Calculated properties

Compound  Symmetry  Case  Theory  Theoretical band gap [eV]  measured
Ag2GaScS4  I-4  fixed Ag2GaAlS4 cell  HSE06  3.03  -
Zr2AuGa  Pmmm  -  r2SCAN  0.00  -
RbZnLuBr6  P312  -  PBEsol  3.35  -
L12 Ni3Sn  Pm-3m  uniaxial strain ∥ [001]: +1.6%, transverse dimensions constant  HSE06  0.00  unstrained Ni3Sn (P63/mmc): band gap 0 eV (a metal, no gap)
Rb2NaHgF6  Fm-3m  -  r2SCAN+SOC  0.00  -
TaAgNiCu  I-4m2  on the lattice of TaRhNiCu  HSE06  0.00  -
Ba2SbAsO6  Fm-3m  -  LDA  0.31  -
Ba2YS3  P-3m1  -  HSE06  0.00  -